DFT results

monoclinic InSe in C2/m by DFT (LDA) -> mean atomic volume 24.5 Å3/atom
hexagonal PdCo3Ni2 in P-6m2 by DFT-PBEsol -> frequency of the lowest Γ-point optical mode (negative values denote imaginary frequencies) 72.17 cm⁻¹
Cd4Hg2S4TeSe in P1, +3% biaxial strain in the (001) plane by DFT (LDA) -> mean atomic volume 27.2 Å3/atom
tetragonal Bi2Pd4Zr3As2 in I-42m by PET-OMAD-S (machine-learned potential) -> Hill-averaged shear modulus GH 33.20 GPa, VRH Young's modulus 90.11 GPa, elastic tensor component C11 135.7 GPa, elastic tensor component C12 82.13 GPa, elastic tensor component C13 92.13 GPa, elastic tensor component C33 145.9 GPa
SrSnF6 in R-3 by DFT (LDA) -> heat of formation -3.36 eV atom⁻¹
Hg4SSeTe2 in I-42m, -1.2% uniaxial strain along [110] by optB88-vdW -> mean atomic volume 32.4 Å3/atom
GaAl5N6 in P3m1, -1% uniaxial strain along [0001] by DFT-r2SCAN -> a-axis length 3.109 Å, cell parameter along the c axis 15.06 Å, ρ_calc 3.802 g/cm^3, average nearest-neighbour interatomic distance 1.884 Å, d_min(N–first shell) 1.870 Å, longest N–X distance (X = first-shell neighbor) 1.949 Å
orthorhombic GaYCaSi in Amm2 by PET-MAD-S 1.6 (machine-learned potential) -> heat of formation -0.71 eV atom⁻¹
trigonal Sn2BaTe3 in P-3m1 by DFT-PBEsol -> frequency of the lowest Γ-point optical mode (negative values denote imaginary frequencies) 43.08 cm⁻¹
tetragonal Zn5S4Te in I-4m2 by DFT-HSE06 -> CBM effective mass 0.18 mₑ
calcium titanate-type magnesium aluminium oxide by DFT-PBEsol -> heat of formation -2.96 eV atom⁻¹ [expt.: MgAl2O4 (Fd-3m): formation enthalpy = -2299 kJ/mol (298 K, NIST-JANAF thermochemical tables)]
triclinic Al2Ag2Se2TeS in P1 by DFT-r2SCAN -> average bond length from S to its 4 closest atoms 2.424 Å
triclinic AgCuB2Se4 in P-1 by DFT-PBEsol -> average DOS within approximately ±0.4 eV of the Fermi level 0.227 states/eV per atom, Hill-averaged shear modulus GH 19.57 GPa, VRH Young's modulus 49.35 GPa, largest normal-mode wavenumber at the simulation cell's Brillouin-zone center 1018 cm⁻¹, νH 0.261, speed of sound (longitudinal, polycrystalline) 3.292 km s⁻¹
orthorhombic Zn4S2SeTe in Amm2 by DFT-PBEsol -> CBM effective mass 0.12 mₑ
monoclinic K3Cs5S2Se2 in Cm by DFT-r2SCAN (remark: without LO-TO splitting) -> highest Γ-point phonon frequency 174 cm⁻¹
Sr2Ru4Si3Ge in Amm2 by DFT-PBEsol (remark: doubtful: it relaxed to a cell whose proportions differ from the given one's by over 8%) -> heat of formation -0.64 eV atom⁻¹
orthorhombic Al6RhNi3 in Amm2 by TPSS (remark: doubtful: it includes the strain energy of another functional's geometry) -> mixing enthalpy with respect to I4/mmm Ni2Al3 and I4/mmm Rh2Al3 11.41 meV atom⁻¹
tetragonal GaZn2AgO4 in I-42m by DFT-PBEsol -> elastic tensor component C33 138.5 GPa, elastic tensor component C44 24.82 GPa, νH 0.416, speed of sound (longitudinal, polycrystalline) 5.171 km s⁻¹, polycrystalline shear wave velocity 1.957 km s⁻¹, elastic-constant Debye temperature TD 284.6 K
orthorhombic Cu2AuAgCa2Si4 in C222 by HISS+SOC -> average DOS within approximately ±0.4 eV of the Fermi level 0.244 states/eV per atom
Heusler InAg2Ce by SevenNet-0 (machine-learned potential) -> mean atomic volume 22.7 Å3/atom [expt.: volume = 22.45 Å³/atom (diffraction)]
orthorhombic cobalt phosphoselenide in Pmn21 by DFT-HSE06 (remark: doubtful) -> calculated Eg 0.76 eV
hexagonal CuGdO2 in P63/mmc, 1.5 GPa by DD-r2SCANH -> calculated Eg 4.18 eV
trigonal LuY2ScO6 in P3m1 by MACE-MPA-0 (machine-learned potential) -> elastic tensor component C11 246.8 GPa, elastic tensor component C12 145.3 GPa, elastic tensor component C13 101.0 GPa, elastic tensor component C33 184.0 GPa, elastic tensor component C44 79.17 GPa
21R-carborundum by DFT-r2SCAN -> a-axis length 3.079 Å, cell parameter along the c axis 52.87 Å, ρ_calc 3.222 g/cm^3, average nearest-neighbour interatomic distance 1.885 Å [expt.: a = 3.08, c = 52.89 Å (21R); SiC (α, P63mc): density = 3220 kg/m³ (298 K)]
trigonal Al3AsSb2 in P3m1, -1.6% (0001) biaxial strain by DFT-PBEsol (remark: without LO-TO splitting) -> highest Γ-point phonon frequency 360 cm⁻¹
tetragonal In3BP4 in P-4m2 by DFT-PBEsol -> heat of formation 0.02 eV atom⁻¹
trigonal InLiCs2Cl6 in P-3m1, -0.75% [1-100] uniaxial strain by DFT-PBEsol -> E_strain 0.121 meV atom⁻¹, applied uniaxial stress (σ > 0 for tension) -0.186 GPa
rhombohedral Zn3CaBa2O3S3 in R3 by WC (remark: doubtful: it includes the strain energy of another functional's geometry) -> mixing enthalpy with respect to P3m1 BaZnOS and P3m1 CaZnOS -4.501 meV atom⁻¹
rhombohedral SnSi3 in R3m, (0001)-plane biaxial strain: +1.6%, cell clamped out of plane by GW (G0W0 from HSE06) -> calculated direct gap Eg,dir 0.994 eV
tetragonal Mg5S2Te3 in I-4m2, +3.6% [110]/[001] shear strain by r2SCAN+D3(BJ) -> E_strain 2.428 meV atom⁻¹, shear stress τ 0.775 GPa
tetragonal AgIr2 in I4/mmm by DFT-HSE06 -> average DOS within approximately ±0.2 eV of the Fermi level 0.467 states/eV per atom, mean Fermi velocity ⟨vF⟩ 5.710 10⁵ m/s
rhombohedral CBiO3 in R-3m by r2SCAN+D3(BJ) -> heat of formation -1.34 eV atom⁻¹